Compound & Symmetry & Case & experimental value & Functional & Volume [Å³/atom] \\
\hline
InWO$_4$ & Cmmm, no. 65 & +1% biaxial strain in the (001) plane & - & DFT (r2SCAN) & 12 \\
Sn$_2$MgBeAs$_4$ & I$\bar{4}$2m, no. 121 & - & - & SCAN & 25 \\
GaCo$_2$Y$_3$ & P4/mmm, no. 123 & -0.75% biaxial strain in the (001) plane & - & hybrid DFT (HSE06) & 21 \\
Sb$_4$GaNAs$_4$ & I$\bar{4}$, no. 82 & - & - & AM05 & 24 \\
SnIn$_2$ZnO$_6$ & R3, no. 146 & -2.4% uniaxial strain along [0001] & - & DFT (r2SCAN) & 12 \\
InNaMg$_2$Se$_4$ & Cm, no. 8 & - & - & Hartree-Fock & 30 \\
ordered Zr$_2$Se$_{0.75}$S$_{0.25}$ & Imm2, no. 44 & - & - & HSEsol & 21 \\
Pt$_{10}$RhIr & I4/mmm, no. 139 & +1.5% biaxial strain in the (001) plane & - & PET-OMAD-S (machine-learned potential) & 15 \\
Al$_2$B$_3$N$_5$ & I$\bar{4}$m2, no. 119 & -2% biaxial strain in the (100) plane & - & PET-MAD-S 1.6 (machine-learned potential) & 7 \\
MoSnS$_2$Se$_2$ & P$\bar{6}$m2, no. 187 & - & - & rVV10 & 22 \\
Sc$_8$SiC$_5$ & I$\bar{4}$, no. 82 & - & - & hybrid DFT (HSE06) & 15 \\
antiperovskite ZnNi$_3$C & - & +1.6% biaxial strain in the (001) plane & - & CHGNet 0.3.0 (machine-learned potential) & 11 \\
GeB & Iba2 & - & - & DFT (r2SCAN) & 13 \\
Al$_3$In$_3$NP$_5$ & P3m1, no. 156 & +1.5% uniaxial strain along [1-100] & - & hybrid DFT (HSE06) & 21 \\
Al$_3$PtNb$_2$ & P3m1, no. 156 & - & - & r2SCAN-L & 16 \\
ordered In$_{0.5}$Al$_{0.5}$P$_{0.5}$Sb$_{0.5}$ & R3m, no. 160 & - & - & DFT (r2SCAN) & 27 \\
Na2InGaSe4 & I-4 & at 0.5 GPa & - & DFT (r2SCAN) & 28 \\
Li$_2$Be$_2$PBi & P4mm, no. 99 & - & - & HSEsol & 16 \\
SnGaAlMgAs$_4$ & I$\bar{4}$, no. 82 & at 1 GPa & - & N12 & 24 \\
CaF2-type CoSi$_2$ & - & +2% biaxial strain in the (001) plane & unstrained CoSi2 (Fm-3m): volume 12.87 Å³/atom (diffraction) & LAK & 13 \\
ordered Sc$_{0.75}$Al$_{0.25}$N & Pm$\bar{3}$m, no. 221 & at 6 GPa & - & DFT (r2SCAN) & 11 \\
Sn$_2$Te$_5$ & C2/m, no. 12 & - & - & DFT (r2SCAN) & 37 \\
SrO$_2$ & Immm, no. 71 & - & SrO2 (I4/mmm): volume 13.76 Å³/atom (diffraction) & PBEsol+D3(BJ) & 15 \\
zincblende Si$_{0.5}$Ge$_{0.5}$ & F$\bar{4}$3m, no. 216 & - & - & PET-OMat-S (machine-learned potential) & 22 \\
Sr2PbSnO6 & P21/c & - & - & r2SCANh & 14 \\
AuNi$_2$Y$_3$ & P4/mmm, no. 123 & - & - & HISS & 21 \\
WNb2Si2 & P4/mbm & - & - & AM05 & 15 \\
Au$_5$Ta & P$\bar{6}$2m, no. 189 & - & - & DFT (r2SCAN) & 17 \\
InGaB2N4 & R3m & - & - & PET-MAD-S 1.6 (machine-learned potential) & 9 \\
SnPdCu$_2$ & P4/mmm, no. 123 & - & - & DFT (LDA) & 14 \\
primitive-mixed CuAu SnZnCu$_2$S$_4$ & - & -2.4% biaxial strain in the (001) plane & unstrained SnZnCu2S4 (I-4): volume 20.02 Å³/atom (293 K, diffraction) & PET-OMAD-S (machine-learned potential) & 19 \\
SnThK$_2$S$_4$ & P2/m, no. 10 & - & - & DFT (r2SCAN) & 28 \\